| crystal | space group | system | theory | remark | work function [eV] | measured |
|---|---|---|---|---|---|---|
| triniobium octachloride (Nb$_3$Cl$_8$) | P$\bar{3}$m1, no. 164 | two-dimensional (2D) nanosheet, 1-layer | LDA | - | 4.87 | - |
| BaNi2P2 | I4/mmm | (101) surface, 3.8 Å film | PBE | - | 4.35 | - |
| rutile vanadium dioxide(100) surface | - | 11.3-Å-thick slab | PBE | - | 5.63 | VO2 (P21/c): work function = 4.81 eV |
| L12 Cu$_3$Pt(111) surface | - | 8.6-Å-thick slab | PBEsol | - | 5.01 | - |
| GeNiPtSi(010) surface | Pmc2$_1$, no. 26 | 12.0-Å-thick slab | PBE | - | 4.66 | - |
| AgRu | P-6m2 | (11-20) surface, 4.0 Å film | RPBE | - | 4.20 | - |
| ordered TaAs$_{0.5}$P$_{0.5}$(010) surface | Imm2, no. 44 | 6.8-Å-thick slab | PBE | - | 4.75 | - |
| S$_4$SnTi | C2/m, no. 12 | two-dimensional (2D) nanosheet, 1-layer | LDA | - | 6.31 | - |
| Sn4Ge3 | C2/m | (001) surface, 18.4 Å film | r2SCAN | - | 4.27 | - |
| ordered NiSe$_{0.5}$S$_{0.5}$(11$\bar{2}$0) surface | P$\bar{6}$m2, no. 187 | 7.1-Å-thick slab | PBE | - | 4.84 | - |
| C$_3$Ta$_3$Ti(11$\bar{2}$0) surface | R3m, no. 160 | 7.7-Å-thick slab | PBE | - | 3.45 | - |
| WMoTe4 | Pmn21 | sheet, 2 layers | r2SCAN | - | 4.56 | - |
| MnAs | Pnma | (001) surface, 11.9 Å film | PBEsol | - | 4.75 | - |
| ordered VCl$_{1.5}$Br$_{1.5}$ | - | two-dimensional (2D) nanosheet | rVV10 | doubtful | 5.86 | - |
| θ-Al$_2$Cu(101) surface | I4/mcm, no. 140 | 7.5-Å-thick slab | r2SCAN | - | 4.58 | - |
| NbO$_8$Ta$_2$Ti(010) surface | Imm2, no. 44 | 10.3-Å-thick slab | PBEsol | - | 3.80 | - |
| ε-FeSi-type nickel monosilicide(001) surface | - | 4.5-Å-thick slab | PBE | - | 4.74 | NiSi (Pnma): work function = 4.84 eV |
| ZrGaH3 | Cmcm | (001) surface, 8.2 Å film | PBEsol | - | 4.40 | - |
| CoFe$_4$(0001) surface | R$\bar{3}$m, no. 166 | 8.2-Å-thick slab | PBE | - | 3.84 | - |
| 3R-tantalum disulfide | R3m, no. 160 | two-dimensional (2D) nanosheet, 2 monolayers | PBE+D3(BJ) | - | 5.95 | TaS2 (P63/mmc): work function = 5.6 eV |
| ordered PtGe$_{0.5}$Si$_{0.5}$(100) surface | Pmma, no. 51 | 7.5-Å-thick slab | LDA | - | 5.11 | - |
| N$_3$Sc$_2$V(10$\bar{1}$0) surface | P$\bar{3}$m1, no. 164 | 10.7-Å-thick slab | r²SCAN+D3(BJ) | - | 2.93 | - |
| BiSb$_3$Te$_6$(010) surface | Cm, no. 8 | 6.4-Å-thick slab | PBEsol | - | 4.64 | - |
| MoNTi(110) surface | I4$_1$md, no. 109 | 7.4-Å-thick slab | PBEsol | - | 3.55 | - |
| tungsten digermanide (WGe$_2$) | I4/mmm, no. 139 | (101) facet, 9.3-Å-thick slab | r2SCAN | - | 4.88 | - |
| InSbTe3 | R3m | sheet, 3 layers | PBE+D3(BJ) | doubtful | 5.15 | - |
| As$_2$Co$_2$Sr(101) surface | I4/mmm, no. 139 | 3.8-Å-thick slab | vdW-DF-cx | doubtful | 4.16 | - |
| antimony arsenide (SbAs) | R3m, no. 160 | (11$\bar{2}$0) facet, 4.0-Å-thick slab | LDA | - | 4.63 | - |
| L10 CuNi(110) surface | P4/mmm, no. 123 | 7.0-Å-thick slab | r2SCAN | - | 4.83 | - |
| Fe2SeTe | P-6m2 | (11-20) surface, 3.9 Å film | PW91 | doubtful | 4.40 | - |
| hcp cadmium(0001) surface | P6$_3$/mmc, no. 194 | 5.6-Å-thick slab | PBEsol | doubtful: the k-mesh, or the interpolation on it, may be too coarse | 4.17 | Cd (P63/mmc): work function = 4.04 eV (mean of literature values) |
| MoTa$_6$(001) surface | C2/m, no. 12 | 21.7-Å-thick slab | r2SCAN | - | 3.77 | - |